First-principles data

formula & space group & case & method & result & expt. \\
\hline
cubic Ca-Sc-Ag-In compound CaScAgIn & No. 216 & - & r²SCAN & spectral reflectance R(λ) at 450 nm 40 %; spectral reflectance R(λ) at 550 nm 43 %; spectral reflectance R(λ) at 633 nm 46 %; spectral reflectance R(λ) at 650 nm 47 % & - \\
Ti3PdC & Cmcm & - & r²SCAN & principal EFG component Vzz at the Pd site 5.56 ×10²¹ V/m²; asymmetry parameter η of the Pd EFG tensor 0.41; magnitude of e²qQ/h at the Pd site 88.7 MHz; highest-frequency Pd NQR line 25.8 MHz; principal EFG component Vzz at the C site 0.36 ×10²¹ V/m²; asymmetry parameter η of the C EFG tensor 0.07 & - \\
PuSeF & P21/m & - & r²SCAN & electron effective mass m* 6.30 m_0 & - \\
tetragonal Cr-Pt-Sn compound CrPt12Sn3 & No. 123 & 119Sn Mössbauer spectrum & r²SCAN & average isomer shift relative to CaSnO3 or SnO2 1.38 mm/s & - \\
monoclinic RbGeSbTe3 & No. 11 & - & r2SCAN+rVV10 & first-neighbor distance r(Ge–Te) 2.68 angstrom; first-neighbor distance r(Sb–Te) 2.97 angstrom; first-neighbor distance r(Rb–Ge) 3.64 angstrom & - \\
cubic SeBr2 & No. 227 & - & HSE06 & theoretical energy band gap 0.06 eV & - \\
rhombohedral Pb2AsI & No. 166 & - & r2SCAN+rVV10 & ωp 0.67 eV; Fermi velocity vF (rms) 4.32 ×10⁵ m/s; product of resistivity and mean free path 502 ×10⁻¹⁶ Ω m²; minimum unscreened plasma frequency 0.52 eV; largest intraband plasma frequency 0.74 eV; figure of merit ρλ along the optimal transport axis 441 ×10⁻¹⁶ Ω m² & - \\
tetragonal strontium magnesium germanide SrMg2Ge & No. 129 & - & r²SCAN & abs. cross section per particle volume (small sphere in water, 400–700 nm) 12 μm²/μm³; abs. cross section per particle volume (small sphere in water, 700–1350 nm) 7.4 μm²/μm³ & - \\
hexagonal Ta-Mn-Al compound Ta2MnAl3 & No. 194 & - & r²SCAN & density of states at the Fermi energy including spin-orbit interaction 0.47 per eV per atom; cohesive energy per atom with spin-orbit coupling (SOC) 5.20 eV atom⁻¹ & - \\
tetragonal Mg-Hf-Co compound MgHf2Co2 & No. 127 & - & r²SCAN & principal EFG component Vzz at the Mg site 2.72 ×10²¹ V/m²; asymmetry parameter η of the Mg EFG tensor 0.00; magnitude of e²qQ/h at the Mg site 13.1 MHz; highest-frequency Mg NQR line 3.93 MHz; principal EFG component Vzz at the Hf site 15.3 ×10²¹ V/m²; asymmetry parameter η of the Hf EFG tensor 0.03 & - \\
BaMg13 & Fm-3c & - & r²SCAN & L* 92; a* 1; CIELAB b* (+ yellow, − blue) -1; C*ab 1 & - \\
CoSb2O4 & P42/m & - & HSE06 & max. abs. magnetic moment per Co atom (within atomic spheres) 2.62 μB & CoSb2O4 (P42/mbc): ordered moment = 3.73 μB (for Co) \\
MgZn2Ga5 & Immm & - & r²SCAN & ΔHf 0.06 eV atom⁻¹ & - \\
orthorhombic Pd-Au-Sn compound PdAu8Sn2 & No. 71 & - & r²SCAN & spectral reflectance R(λ) at 450 nm 60 %; spectral reflectance R(λ) at 550 nm 67 %; spectral reflectance R(λ) at 633 nm 70 %; spectral reflectance R(λ) at 650 nm 70 % & - \\
RbKTl2O2 & Cm & - & r²SCAN & energy above the convex hull 4 meV/atom; cohesive energy 2.99 eV atom⁻¹; theoretical density 6.33 g/cm^3; formation enthalpy with spin-orbit coupling -1.064 eV atom⁻¹ & - \\
trigonal Sr6N3I2Cl & No. 164 & - & r2SCAN+rVV10 & average Sr Bader charge 1.42 e; average N Bader charge -2.01 e; average I Bader charge -0.82 e; average Cl Bader charge -0.87 e & - \\